Compound	Space group	Case	Theory	Remark	Result	observed
NdPd2Sn2	I4/mmm	-3% uniaxial strain along [100]	GGA-PBEsol	-	volume 22 Å³/atom	-
trigonal Mg₂SiO₄ (magnesium orthosilicate)	P3̄m1	-2.4% biaxial (0001) strain at constant perpendicular cell length	PBEsol+D3(BJ)	-	electron effective mass 0.41 m_e	-
trigonal Ti₃HfSi₂C₆	P3m1	-	MACE-MPA-0 (machine-learned potential)	-	shear modulus (Hill average) 45.04 GPa; Young's modulus (Hill average) 122.8 GPa; elastic constant C11 237.1 GPa; elastic constant C12 133.5 GPa; elastic constant C13 101.5 GPa; elastic constant C33 204.6 GPa	-
orthorhombic PtMnSrAs₂	F222	-	GGA-PBEsol	-	magnetic moment 0.0 μB/atom	-
monoclinic C₆H₈O₅	P2/c	pressurized to 2 GPa	HSE06+D3	-	lattice constant a 13.09 Å; lattice constant b 3.423 Å; lattice constant c 16.48 Å; density 1.844 g/cm³; mean distance to the nearest neighbour 1.088 Å; shortest distance from C to its first shell of neighbours 1.078 Å	C6H8O5 (P2/c): a = 13.487 Å (single crystal, 203 K, single-crystal X-ray diffraction, on the paper's own axes)
kesterite ZnCu₂GeTe₄	-	+1% [001] uniaxial strain	PET-OMAD-S (machine-learned potential)	-	energy relative to the unstrained cell 0.326 meV/atom; uniaxial stress, positive in tension 0.394 GPa	-
cubic Cd₇Pd₃	Im3̄m	-	TM	doubtful	density of states within about 0.4 eV of the Fermi level 0.402 states/eV per atom	-
orthorhombic ZnMnF₄	Pnc2	-	PBEsol+U	not the ground state; doubtful	hole mass (harmonic mean over directions) 3.033 m_e	-
orthorhombic Ag₂Mg₂SrBa	Cmcm	-	r2SCAN meta-GGA	-	density of states within about 0.4 eV of the Fermi level 0.635 states/eV per atom; energy relative to the Fmm2 order 0.143 meV/atom	-
tetragonal GaCoFeRu	P4̄2m	-	GGA-PBEsol	-	density of states within about 0.4 eV of the Fermi level 0.695 states/eV per atom; spin polarisation near the Fermi level 21.63 %; shear modulus (Hill average) 97.88 GPa; Young's modulus (Hill average) 256.6 GPa; highest zone-centre vibration of the computed cell 303.4 cm⁻¹; largest spin moment on one atom 2.776 μB	-
rhombohedral Ni₃IrHf₄	R3̄m	fixed Ti₄IrNi₃ cell	HSE06 hybrid DFT	-	density of states within about 0.2 eV of the Fermi level 0.695 states/eV per atom	-
Fe2CoNiB4	Amm2	-	MGGAC	-	calculated band gap 0.0 eV	-
1T-hafnium disulfide	-	-	HSE12	-	calculated band gap 2.2 eV	band gap = 1.96 eV
orthorhombic TaLu₂YO₇	Cmcm	under biaxial strain of +2.25% in the (001) plane	SevenNet-0 (machine-learned potential)	-	volume 13 Å³/atom	-
cubic In₂Sc₆N	Fm3̄m	+3% biaxial (111) strain at constant perpendicular cell length	r2SCAN meta-GGA	-	mean distance to the nearest neighbour 2.448 Å; shortest distance from Sc to its first shell of neighbours 2.228 Å; longest distance from Sc to its first shell of neighbours 2.228 Å	-
trigonal Ga₈Te₃Se₅	P3m1	-	rev-vdW-DF2	-	calculated smallest direct gap 0.267 eV	-